| Formula | Space group | expt. | Theory | Remark | Mean atomic volume [A^3/atom] |
|---|---|---|---|---|---|
| ordered Zr0.25Ti0.75O2 | Pmmm | - | GGA-PBEsol | - | 11.0 |
| half-Heusler ZrPdSn | - | volume = 21.05 Å³/atom (diffraction) | GGA-PBE | doubtful: the cell isn't fully relaxed | 21.7 |
| WReS2Se2 | P3m1 | - | vdW-DF-C09 | - | 18.6 |
| I4 Li2 Mg1 | P-42m | - | GGA-PBE | - | 37.9 |